Q: What does DFT-r2SCAN give for 193Ir Mössbauer spectroscopy of SrRhIrSi2 (strontium rhodium iridium silicide) [I-4m2, No. 119]?
A: The Ir Mössbauer ΔE_Q is 0.39 mm/s, the zz component of the Ir electric-field-gradient tensor in its principal axis system is 2.50 ×10²¹ V/m² and the Ir quadrupolar asymmetry parameter η_Q is 0.00.

Q: What does DFT-r2SCAN give for 197Au Mössbauer spectroscopy of intermetallic Mg4Pd2CuAu [R-3m, No. 166]?
A: The Au Mössbauer ΔE_Q is -0.10 mm/s, the zz component of the Au electric-field-gradient tensor in its principal axis system is -0.94 ×10²¹ V/m² and the Au quadrupolar asymmetry parameter η_Q is 0.00.

Task: estimate the DFT-r2SCAN result for neutral Va_Al in Heusler Pd2HfAl [Fm-3m, No. 225] (aluminum chemical potential at its upper limit).
Answer: formation energy of the unrelaxed defect 2.52 eV

Task: estimate the r²SCAN with HSE06 band edges result for Ta_Zr in orthorhombic Zr3N4 (on the 4c site with fractional coordinates (0.07, 0.25, 0.12)) (remark: further charges may be stable).
Answer: ε(+1/0) − E_v 1.98 eV

Task: estimate the r²SCAN+rVV10 result for Zn2TeSe [Cm, No. 8].
Answer: square root of the per-axis mean-square displacement (MSD) of Zn at 298 K 0.119 Å, square root of the per-axis mean-square displacement (MSD) of Te at 298 K 0.103 Å and square root of the per-axis mean-square displacement (MSD) of Se at 298 K 0.102 Å

Task: estimate the r²SCAN+rVV10 with HSE06 band edges result for a Bi2Te2S/PdS2 heterobilayer.
Answer: CBO (Bi2Te2S − PdS2) -1.073 eV

Q: What does DFT-r2SCAN give for intermetallic Y4Mg3Ir2 [P2/m, No. 10]?
A: The zz component of the Ir electric-field-gradient tensor in its principal axis system is 23.6 ×10²¹ V/m², the Ir quadrupolar asymmetry parameter η_Q is 0.59, the magnitude of the Ir quadrupole coupling constant is 467 MHz and the frequency of the uppermost Ir NQR line is 246 MHz.

Q: What does HSE06 with spin–orbit coupling give for BiScS3 [P21/m]?
A: The σ/τ (undoped, 600 K) is 1e-05 ×10¹⁸ per Ω m s.

Q: What does DFT-HSE06 give for Se_W in 3R-WSe2?
A: The ε(+1/0) − E_v is 0.05 eV, the E_c − ε(+1/0) is 1.49 eV, the ε(0/-1) − E_v is 0.77 eV, the E_c − ε(0/-1) is 0.78 eV, the ε(-1/-2) − E_v is 1.34 eV and the E_c − ε(-1/-2) is 0.20 eV.

Q: What does DFT-HSE06 give for Nb on Li's site in LiNb3O8 [Cmcm]?
A: The ε(+3/+2) − E_v is 3.10 eV and the E_c − ε(+3/+2) is 1.05 eV.

Q: What does DFT-r2SCAN give for TlIr(PO4)2 [C2/m, No. 12]?
A: The VB1–VB2 splitting in the spin channel of the VBM is 0.17 eV.

Q: What does r²SCAN+rVV10 with HSE06 band edges give for hexagonal CdSe (11-20)/monoclinic BiVO4 (010) (remark: this method missed its lab check)?
A: The CBO (CdSe − BiVO4) is -0.20 eV.

Task: estimate the r²SCAN with HSE06 band edges result for Nb on W's site in Ca3WO6 [R-3] (site 3b at 0 0 0.5, in the growth that favours it most).
Answer: energy of defect formation with the Fermi level at the gap centre 0.12 eV

Task: estimate the DFT-r2SCAN result for PtSnO4 (platinum tin oxide) [I41md, No. 109].
Answer: square root of the per-axis mean-square displacement (MSD) of Pt at 0 K 0.023 Å, square root of the per-axis mean-square displacement (MSD) of Sn at 0 K 0.029 Å and square root of the per-axis mean-square displacement (MSD) of O at 0 K 0.054 Å

Q: What does r²SCAN+rVV10 shifted to the HSE06 gap give for C22H30N4O12Zn3 [P-1, No. 2]?
A: The ideal solar cell efficiency η (thickness L = 0.5 μm, direct absorption) is 1.1 %.

Q: What does DFT-r2SCAN give for Ho on a GaN (000-1) substrate?
A: The energy per unit interface area is -2.36 J m-2.

Task: estimate the r²SCAN with spin–orbit coupling result for MgCr2SnSe6 (magnesium chromium tin selenide) [R3, No. 146].
Answer: MAE density -0.021 MJ/m³ and E_MCA -0.015 meV per magnetic atom

Q: What does DFT-r2SCAN give for Ag2HgGeSeS3 [Cm, No. 8]?
A: The zz component of the Ge electric-field-gradient tensor in its principal axis system is 1.06 ×10²¹ V/m², the magnitude of the Ge quadrupole coupling constant is 5.00 MHz and the frequency of the uppermost Ge NQR line is 0.816 MHz.

Q: What does r²SCAN with HSE06 band edges give for Va_Pb in PbAs2O6 [P-31m, No. 162] (optimal growth conditions for forming the defect)?
A: The defect formation energy ΔH_D,q (q = -1, E_F = E_V) is 4.08 eV.

Q: What does DFT-r2SCAN give for skutterudite ThOs4As12 (300 K)?
A: The ω at 50% κ_ph accumulation (100 nm grains) is 85 cm-1 and the ω at 90% κ_ph accumulation (100 nm grains) is 219 cm-1.

Q: What does r²SCAN+rVV10 with HSE06 band edges give for orthorhombic Gd3NbO7 (010)/orthorhombic ZnAs (100) (remark: 4f levels left out)?
A: The VBO (Gd3NbO7 − ZnAs) is -2.48 eV and the CBO (Gd3NbO7 − ZnAs) is 0.87 eV.

Task: estimate the DFT-r2SCAN result for 197Au Mössbauer spectroscopy of intermetallic Pd4AgAu [P2/c, No. 13].
Answer: Au Mössbauer ΔE_Q 0.11 mm/s, zz component of the Au electric-field-gradient tensor in its principal axis system 1.04 ×10²¹ V/m² and Au quadrupolar asymmetry parameter η_Q 0.23

Q: What does r²SCAN with HSE06 band edges give for S on O's site in SrNb2O4 [Pbcm] (site 4d at 0.49 0.65 0.25, in the growth that favours it most)?
A: The defect formation energy ΔH_D,q (q = 0, E_F = E_V) is 0.64 eV.

Q: What does HSE06 with spin–orbit coupling give for hole carriers in full-Heusler Fe2TiSi?
A: The 900 K Seebeck coefficient when doped to 1e+18 carriers per cubic centimeter is 674 μV K⁻¹, the 900 K Seebeck coefficient when doped to 1e+19 carriers per cubic centimeter is 476 μV K⁻¹, the 900 K Seebeck coefficient when doped to 1e+20 carriers per cubic centimeter is 282 μV K⁻¹ and the 900 K Seebeck coefficient when doped to 1e+21 carriers per cubic centimeter is 116 μV K⁻¹.

Task: estimate the r²SCAN+U result for BiCuF6 (bismuth copper fluoride) [Fm-3m, No. 225].
Answer: zz component of the Cu electric-field-gradient tensor in its principal axis system 0.054 ×10²¹ V/m², magnitude of the Cu quadrupole coupling constant 0.287 MHz, frequency of the uppermost Cu NQR line 0.144 MHz and zz component of the F electric-field-gradient tensor in its principal axis system 17.2 ×10²¹ V/m²

As measured, BaCu2GeS4 (P3121) has a band gap of 2.49 eV (UV-vis diffuse reflectance).
Q: What does G₀W₀@HSE06 give for BaCu2GeS4 [P3121, No. 152] (at the r²SCAN equilibrium geometry)?
A: The computed minimum direct band gap is 2.81 eV.

Task: estimate the r²SCAN+rVV10 result for Rb2HgHfI6 (rubidium mercury hafnium iodide) [R-3, No. 148].
Answer: zz component of the Hg electric-field-gradient tensor in its principal axis system 7.99 ×10²¹ V/m² and Hg quadrupolar asymmetry parameter η_Q 0.00

When CrSb2 (Pnnm) is measured, the band gap is 0.1 eV (single crystal, activated resistivity).
Task: estimate the DFT-r2SCAN result for CrSb2 (chromium antimonide) [P-1, No. 2].
Answer: computed band gap including spin-orbit coupling 0.00 eV

Task: estimate the DFT-r2SCAN result for 197Au Mössbauer spectroscopy of intermetallic Sc2PtAu [Pmc21, No. 26].
Answer: Au Mössbauer ΔE_Q -2.36 mm/s, zz component of the Au electric-field-gradient tensor in its principal axis system -20.0 ×10²¹ V/m² and Au quadrupolar asymmetry parameter η_Q 0.86

Q: What does DFT-r2SCAN give for intermetallic IrCuZn [P3m1, No. 156]?
A: The zz component of the Ir electric-field-gradient tensor in its principal axis system is 8.57 ×10²¹ V/m², the Ir quadrupolar asymmetry parameter η_Q is 0.00, the magnitude of the Ir quadrupole coupling constant is 169 MHz and the frequency of the uppermost Ir NQR line is 84.6 MHz.

Q: What does DFT-r2SCAN give for intermetallic Sc5Mg2Ir2Pd [P4/mbm, No. 127]?
A: The magnitude of the Ir quadrupole coupling constant is 389 MHz and the frequency of the uppermost Ir NQR line is 207 MHz.

Q: What does r²SCAN+rVV10 give for ζ-Fe2N-type W2C (010) on top of antifluorite Be2C (111)?
A: The closest atomic contact across the interface is 1.82 Å and the dipole-induced potential shift at the interface is 1.30 eV.